formula; space group; theory; result; experiment
ZrVMoGe2; Pmc21; PET-OMat-S (machine-learned potential); "polycrystalline shear modulus in the Voigt-Reuss-Hill approximation 77.67 GPa; Hill-averaged Young's modulus 199.4 GPa; highest phonon frequency at q = 0 for the cell used in the calculation 293.6 1/cm; energy relative to the composition-weighted average of V2MoGe2 and Zr2MoGe2 in their P4/mbm forms 45.34 meV per atom; Poisson's ratio from the Hill-averaged bulk and shear moduli 0.284; polycrystalline P-wave velocity 5.763 km s⁻¹"; -
BaAl4O7; Pmn21; SevenNet-l3i5+D3(BJ) (machine-learned potential); "polycrystalline shear modulus in the Voigt-Reuss-Hill approximation 36.68 GPa; Hill-averaged Young's modulus 87.92 GPa; Poisson's ratio from the Hill-averaged bulk and shear moduli 0.199"; -
SrAg2SiTe3Se; P1; GGA-PBEsol; "polycrystalline shear modulus in the Voigt-Reuss-Hill approximation 10.80 GPa; Hill-averaged Young's modulus 29.37 GPa; Poisson's ratio from the Hill-averaged bulk and shear moduli 0.360; polycrystalline P-wave velocity 2.888 km s⁻¹; polycrystalline transverse sound velocity 1.351 km s⁻¹; Debye temperature from elastic constants 149.4 K"; -
Ba3Si2GeO9; R-3m; SevenNet-0 (machine-learned potential); "polycrystalline shear modulus in the Voigt-Reuss-Hill approximation 65.27 GPa; Hill-averaged Young's modulus 165.2 GPa; elastic stiffness c11 206.2 GPa; elastic stiffness c12 85.03 GPa; elastic stiffness c13 40.87 GPa; elastic stiffness c33 315.1 GPa"; -
hexagonal Pd2Ge; P-62m; PET-OMat-S (machine-learned potential); "polycrystalline shear modulus in the Voigt-Reuss-Hill approximation 35.24 GPa; Hill-averaged Young's modulus 97.99 GPa; elastic stiffness c11 201.8 GPa; elastic stiffness c12 131.5 GPa; elastic stiffness c13 141.7 GPa; elastic stiffness c33 144.5 GPa"; -
CsAcS2; R3m; GGA-PBEsol; "polycrystalline shear modulus in the Voigt-Reuss-Hill approximation 16.88 GPa; Hill-averaged Young's modulus 43.68 GPa; elastic stiffness c11 66.08 GPa; elastic stiffness c12 26.05 GPa; elastic stiffness c13 19.02 GPa"; -
ZnSe (zinc monoselenide); P4/nmm; r2SCAN+rVV10; "polycrystalline shear modulus in the Voigt-Reuss-Hill approximation 18.63 GPa; Hill-averaged Young's modulus 45.46 GPa; elastic stiffness c11 87.62 GPa; elastic stiffness c12 16.04 GPa; elastic stiffness c13 17.55 GPa; elastic stiffness c33 21.36 GPa"; ZnSe (F-43m): shear modulus 29.1 GPa, Young's modulus 69.6 GPa
FePtCu; Imm2; MACE-MPA-0 (machine-learned potential); "polycrystalline shear modulus in the Voigt-Reuss-Hill approximation 66.11 GPa; Hill-averaged Young's modulus 177.0 GPa; Poisson's ratio from the Hill-averaged bulk and shear moduli 0.339; polycrystalline P-wave velocity 4.570 km s⁻¹; polycrystalline transverse sound velocity 2.257 km s⁻¹; Debye temperature from elastic constants 317.5 K"; -
ZrCoNiZn; F-43m; MACE-MPA-0 (machine-learned potential); "polycrystalline shear modulus in the Voigt-Reuss-Hill approximation 39.74 GPa; Hill-averaged Young's modulus 109.4 GPa; elastic stiffness c11 166.4 GPa; elastic stiffness c12 137.9 GPa; elastic stiffness c44 76.52 GPa; Poisson's ratio from the Hill-averaged bulk and shear moduli 0.376"; -
MgAsP; Pna21; MACE-MPA-0 (machine-learned potential); "polycrystalline shear modulus in the Voigt-Reuss-Hill approximation 17.13 GPa; Hill-averaged Young's modulus 46.60 GPa; energy relative to the composition-weighted average of MgP2 and MgAs2 in their Pna21 forms 29.49 meV per atom; Poisson's ratio from the Hill-averaged bulk and shear moduli 0.360; polycrystalline P-wave velocity 5.240 km s⁻¹; polycrystalline transverse sound velocity 2.450 km s⁻¹"; -
Nb5Tl; Cmmm; PET-OMat-S (machine-learned potential); "polycrystalline shear modulus in the Voigt-Reuss-Hill approximation 57.22 GPa; Hill-averaged Young's modulus 152.9 GPa; highest phonon frequency at q = 0 for the cell used in the calculation 223.4 1/cm; Poisson's ratio from the Hill-averaged bulk and shear moduli 0.336; polycrystalline P-wave velocity 4.871 km s⁻¹; polycrystalline transverse sound velocity 2.422 km s⁻¹"; -
Cd2HgZn3Se6; P3m1; PET-OMat-S (machine-learned potential); "polycrystalline shear modulus in the Voigt-Reuss-Hill approximation 18.82 GPa; Hill-averaged Young's modulus 49.92 GPa; elastic stiffness c11 71.05 GPa; elastic stiffness c12 36.08 GPa; elastic stiffness c13 31.46 GPa; elastic stiffness c33 91.71 GPa"; -
Co3Ag3Cu2; R3m; PET-OMat-S (machine-learned potential); "polycrystalline shear modulus in the Voigt-Reuss-Hill approximation 40.67 GPa; Hill-averaged Young's modulus 110.3 GPa; elastic stiffness c11 213.8 GPa; elastic stiffness c12 108.3 GPa; elastic stiffness c13 77.74 GPa; elastic stiffness c33 197.6 GPa"; -
Y2CoNi3Si2Ge2; I212121; PET-OMat-S (machine-learned potential); "polycrystalline shear modulus in the Voigt-Reuss-Hill approximation 55.24 GPa; Hill-averaged Young's modulus 145.0 GPa; highest phonon frequency at q = 0 for the cell used in the calculation 364.2 1/cm; energy relative to the composition-weighted average of Y2CoNi3Ge4 and Y2CoNi3Si4 in their P-4m2 forms 7.178 meV per atom; Poisson's ratio from the Hill-averaged bulk and shear moduli 0.313; polycrystalline P-wave velocity 5.527 km s⁻¹"; -
LiMgRh2Zn2; P1; PET-MAD-S 1.6 (machine-learned potential); "polycrystalline shear modulus in the Voigt-Reuss-Hill approximation 45.21 GPa; Hill-averaged Young's modulus 118.9 GPa; highest phonon frequency at q = 0 for the cell used in the calculation 418.5 1/cm; energy relative to the composition-weighted average of MgRhZn and LiRhZn in their Amm2 forms 5.802 meV per atom; Poisson's ratio from the Hill-averaged bulk and shear moduli 0.315; polycrystalline P-wave velocity 4.767 km s⁻¹"; -
LiBiZr2O6; R3; GGA-PBEsol; "polycrystalline shear modulus in the Voigt-Reuss-Hill approximation 41.44 GPa; Hill-averaged Young's modulus 108.4 GPa; elastic stiffness c11 171.3 GPa; elastic stiffness c12 73.39 GPa"; -